crystal & symmetry & case & theory & remark & result & experimental value \\
\hline
Pt$_3$MgN$_3$F$_3$ & Pm & - & DFT (PBE) & - & shortest center-to-vertex distance in the Pt coordination polyhedron 1.811 Å; maximum distance from Pt to its first-shell neighbors 2.117 Å & - \\
MgCdSn2O4 & P3m1 & on the lattice of MgCdZn2O4 & DFT (PBEsol) & - & average nearest-neighbor distance 2.013 Å; average Sn-site bond length (4 nearest neighbors) 2.152 Å & - \\
AlPtMo$_6$ & Pm-3 & +2% axial strain in the [001] direction & DFT (PBEsol) & - & cell volume per atom 15.3 Å3/atom & - \\
WTaS$_2$Se$_2$ & P3m1 & (0001)-plane biaxial strain: +1.5% & PBE+D3(BJ) & - & out-of-plane strain normal to (0001) -0.373 % & - \\
PtAu & R-3m & +0.8% biaxial strain in the (0001) plane & EAM (force field) & - & E(ε) − E(0) 1.739 meV per atom; average in-plane normal stress (+ tensile, − compressive) 2.014 GPa & - \\
wurtzite AlAs & - & - & DFT (PBEsol) & without LO-TO splitting & highest-frequency Γ mode without LO–TO splitting 357 cm-1 & AlAs (zinc blende, F-43m): highest zone-centre phonon = 363 cm⁻¹ (Raman) \\
SnCrO$_3$ & R3 & - & DFT (PBEsol) & not the ground state & heat of formation -1.62 eV atom⁻¹ & - \\
ordered Sn$_{0.5}$Si$_{0.5}$O$_2$ & P2$_1$ & (001)-plane biaxial strain: +2% & HSE06@PBE & - & theoretical E$_g$ 4.95 eV & - \\
GaIn$_2$P$_3$ & Cm & -1.5% biaxial strain parallel to (001), zero out-of-plane strain & PBE0@PBE & - & theoretical smallest valence-to-conduction band gap at the same k-point 2.449 eV & - \\
ordered Hf$_{0.25}$Zr$_{0.75}$Se$_2$ & I-42m & - & SevenNet-l3i5 (machine-learned potential) & - & heat of formation -1.09 eV atom⁻¹ & - \\
Sn$_2$NiCu$_3$Ag$_2$ & Pm & +3% uniaxial deformation along [001], cell otherwise fixed & DFT (PBEsol) & - & average nearest-neighbor distance 2.653 Å; shortest center-to-vertex distance in the Ag coordination polyhedron 2.659 Å; maximum distance from Ag to its first-shell neighbors 3.183 Å & - \\
MnFeCo3Ni3 & P-4m2 & - & r2SCAN meta-GGA & - & magnetization M 1.75 μB/atom & - \\
1T-CrSe$_2$ & - & (0001)-plane biaxial strain: +1.5% & r2SCAN meta-GGA & - & magnetization M 0.77 μB/atom & - \\
C36 TiCo2 & P63/mmc & +2% uniaxial strain along [0001], other dimensions held & MEAM (force field) & - & E(ε) − E(0) 4.533 meV per atom; uniaxial tensile stress (negative in compression) 5.873 GPa & - \\
MgBaLi$_4$Si$_2$ & Pmm2 & (100)-plane biaxial strain: -2.4% & MACE-MPA-0 (machine-learned potential) & doubtful: it relaxed to a cell whose proportions differ from the given one's by over 8% & cell volume per atom 20.1 Å3/atom & - \\
GaTe & - & atomically thin sheet & rSCAN & - & electron affinity (EA) 3.78 eV & - \\
Hg2NiNb2O8 & C2/c & - & r2SCAN meta-GGA & - & magnetization M 0.15 μB/atom & - \\
In$_2$B$_4$N$_5$P & P3m1 & - & rVV10 & - & theoretical E$_g$ 0.00 eV & - \\
Zr$_2$HfSr$_3$O$_9$ & P4/mmm & - & rev-vdW-DF2 & - & conduction-band effective mass 0.49 m0 & - \\
CsNaNiF6 & F-43m & - & HSE06 hybrid DFT & - & theoretical E$_g$ 4.09 eV & - \\
SnO2 & P3221 & - & revPBE & - & theoretical smallest valence-to-conduction band gap at the same k-point 1.994 eV & SnO2 (P42/mnm): band gap = 3.7 eV (n-type) \\
ScZn2Te3Cl & P-6m2 & - & HSE06 hybrid DFT & - & theoretical smallest valence-to-conduction band gap at the same k-point 1.200 eV & - \\
SrKCO$_3$F & P-6m2 & (11-20)-plane biaxial strain: +2% & DFT (PBE) & - & theoretical smallest valence-to-conduction band gap at the same k-point 3.980 eV & unstrained SrKCO3F (P-6m2): optical gap = 6.36 eV (single crystal, UV transmission cut-off wavelength) \\
Bi$_2$Ca$_2$Ba & P-3m1 & - & PET-OMat-S (machine-learned potential) & - & bulk modulus K 26 GPa & - \\